DFT results

Within r2SCAN meta-GGA, HfZrNiS4 (No. 8) (+2% (001) biaxial strain) is found to have a volume of 19.7 Å³ per atom.

BaAgAuTe2 (No. 67) was studied in r2SCAN meta-GGA, where its volume equals 30.6 Å³ per atom.

CoNiAgIr (Pmm2) (+1% uniaxial strain along [010]) was studied in HSE06 hybrid DFT, where its volume equals 14.4 Å³ per atom.

Within MACE-MPA-0 (machine-learned potential), Pb2In2O5 (P4/mmm) is found to have a volume of 16.1 Å³ per atom.

Within SG4, D0a TiCu3 (under uniaxial strain of -1.5% in the [100] direction) is found to have a volume of 12.4 Å³ per atom.

SrMgHfPt2 (No. 119) was studied in DFT (PBEsol), where its volume equals 22.0 Å³ per atom.

Ba2Ag (No. 38) was studied in r2SCAN meta-GGA, where its volume equals 47.4 Å³ per atom.

Within optPBE-vdW, ordered Si2.5Ge1.5C (No. 160) (at p = 8 GPa) is found to have a volume of 15.8 Å³ per atom.

Rb2CdSnCl6 (R-3) was studied in PET-OMAD-S (machine-learned potential), where its volume equals 29.6 Å³ per atom.

ZrMo4VN6 (No. 146) was studied in r2SCAN meta-GGA, where its volume equals 10.1 Å³ per atom.

Within DFT-LDA, zinc hexafluorostannate (No. 225) is found to have a volume of 15.1 Å³ per atom. In experiments on ZnSnF6 (R-3), the volume is 13.55 Å³/atom (diffraction).

Within r2SCAN meta-GGA, Au2InGaSeTe3 (No. 1) (at p = 6 GPa) is found to have a volume of 26.0 Å³ per atom.

Within optPBE-vdW, MgCdZn2Te2S2 (Cm) is found to have a volume of 27.2 Å³ per atom.

ZnPb3S4 (C2/m) was studied in DFT (PBEsol), where its volume equals 23.3 Å³ per atom.

Pt2Au (I4/mmm) was studied in SCAN+rVV10, where its volume equals 15.4 Å³ per atom.

Rb3TaSe2Po2 (No. 42) was studied in PET-MAD-S 1.6 (machine-learned potential), where its volume equals 40.7 Å³ per atom.

Within DFT-LDA, AlBP2 (No. 156) is found to have a volume of 15.5 Å³ per atom.

Sc4As3Se (No. 221) was studied in DFT (PBEsol), where its volume equals 19.8 Å³ per atom.

Within HISS, Zn2SnTe2Se2 (No. 3) (at p = 2 GPa) is found to have a volume of 27.4 Å³ per atom.

zinc selenide was studied in PBEsol+U, where its volume equals 22.6 Å³ per atom. When ZnSe (F-43m) is measured, the volume is 22.55 Å³/atom (diffraction).

Within HSEsol, MoNi5 (No. 65) is found to have a volume of 10.8 Å³ per atom.

BaPtWO6 (P312) was studied in DFT (PBEsol), where its volume equals 15.1 Å³ per atom.

Ni2GaAl (Fm-3m) was studied in rSCAN, where its volume equals 11.8 Å³ per atom.

Within r²SCAN+rVV10, Cs2NaInI4 (No. 10) is found to have a volume of 46.0 Å³ per atom.